Computed values

cubic GaP, (001)-plane biaxial strain: -2%
functional: HSE06@PBE
theoretical smallest direct gap: 2.585 eV
observed: unstrained GaP (F-43m): smallest direct gap = 2.88 eV (0 K, optical absorption)

orthorhombic Ba2ScTaO6 in #25, uniaxial [100] strain of +3%
functional: GW (G₀W₀@PBE)
theoretical smallest direct gap: 2.755 eV
observed: unstrained Ba2ScTaO6 (Fm-3m): band gap = 4.66 eV (powder, diffuse reflectance)